DFT results

Q: What does r²SCAN+rVV10 give for BiGaO4Tl2 (Pmn2_1, #31)?
A: The electron m* (∥ a) is 0.32 m0, the me* along c is 0.85 m0 and the electron effective mass along b is 2.0 m0.

Task: estimate the r²SCAN+U result for FeLa4O8 (Cmmm, #65).
Answer: electron effective mass along b 29 m0, electron m* (∥ a) 33 m0 and me* along c 49 m0

Q: What does r²SCAN+rVV10 give for CeRb3Sb2Te6 (C2/m, #12)?
A: The electron effective mass along b is 2.9 m0 and the electron m* (∥ a) is 3.0 m0.

Task: estimate the r2SCAN meta-GGA result for silicon (Cmcm, #63).
Answer: me* along c 0.73 m0, electron m* (∥ a) 0.90 m0 and electron effective mass along b 1.8 m0
Measurements on Si (Fd-3m) find an electron mass of 0.26 mₑ (a conductivity mass). Measurements on Si (phase not stated) find an electron mass of 0.19 m_e (light electrons (smaller of two masses)).

Q: What does r²SCAN+U give for CoK4O4 (P4_2/nmc, #137)?
A: The effective mass of electrons in the (001) plane is 47 m0.

Task: estimate the r2SCAN meta-GGA result for AsMgPSi (I2_12_12_1, #24).
Answer: electron m* (∥ a) 0.34 m0, electron effective mass along b 0.35 m0 and me* along c 0.39 m0

Q: What does r2SCAN meta-GGA give for Ba5Dy8O21Zn4 (I4/m, #87)?
A: The effective mass of electrons in the (001) plane is 5.8 m0 and the me* along c is 1.0 m0.

Q: What does r2SCAN meta-GGA give for BaLa7Mg5Nb3O24 (Cm, #8)?
A: The electron effective mass along b is 1.1 m0 and the conduction-band effective mass at 17° from the c axis is 37 m0.